DFT results

At the r²SCAN level, CaTi2SnO6 (Pmn21) shows a ⟨γ⟩_Wulff of 0.83 J m-2 and a flatness of the equilibrium crystal shape of 1.2.
At the r2SCANh level, Sr24ZrGe7O40 (Imm2) shows a cell volume per atom of 14.9 A^3/atom.
According to HSE, cubic monocalcium silicate perovskite has a magnetic moment of 0.00 μB per atom.
According to r²SCAN, the (100) surface of ScPd3Sn (Cmcm) has a work function of 4.31 eV.
At the r2SCAN+U with independent particles and HSE06's gap, at 589 nm level, MgFe2Ti2SnP6O24 (R3, no. 146) (gap: HSE06, wavelength: 589, thickness: 500) shows a sub-direct-gap refractive index n(589 nm) of 1.94 and a Δn at 589 nm (for hν < direct E_g) of 0.081.
At the r²SCAN level, WHf15O32 (P1, no. 1) shows a formation energy from the elements of -3.67 eV atom⁻¹.
According to r2SCAN+U, a neutral vacancy on the oxygen sublattice in NbCrCaSrO6 (Pc, no. 7) has a total magnetic moment difference (cell with one vacancy minus perfect cell) of 0.00 μB.
At the r²SCAN level, TiMgN2 (Cm, no. 8) shows a calculated E_gap of 0.70 eV.
According to r²SCAN, AlFe2Th (Pmma, no. 51) has an elastic shear modulus of 36 GPa and a tensile modulus of 94 GPa.
At the G0W0 with spin-orbit coupling level, Ge2SiS6 (Ibam, no. 72) shows a calculated E_gap of 3.28 eV.
According to r²SCAN, the cubic cadmium peroxide(100) surface has a surface formation energy of 0.69 J m-2.
According to HSE, Mg4MnO5 (Immm) has a calculated E_gap of 4.06 eV.
According to r2SCAN, against HSE06's band edges, interstitial Li in orthorhombic YF3 (Pnma) has a donor ionisation energy (E_C − E_D) of 1.20 eV, an energy separation between the deepest defect level and the nearest band edge of 1.20 eV and an acceptor ionisation energy (E_A − E_V) of 9.44 eV.
At the r²SCAN level, Li2Cs2P2Se6 (C2/m, no. 12) shows an elastic shear modulus of 6 GPa and a tensile modulus of 16 GPa.
At the the study of doping limits (r2SCAN, against HSE06's band edges) level, BaZrTeO6 (P-31c) shows an n-type doping limit below the CBM of 1.03 eV and a p-type pinning energy relative to the VBM of 2.22 eV.
As measured, Gd2O3 (Ia-3) has a bulk modulus of 125 GPa (powder, equation of state). According to r²SCAN, hexagonal gadolinium(III) oxide has an incompressibility of 145 GPa.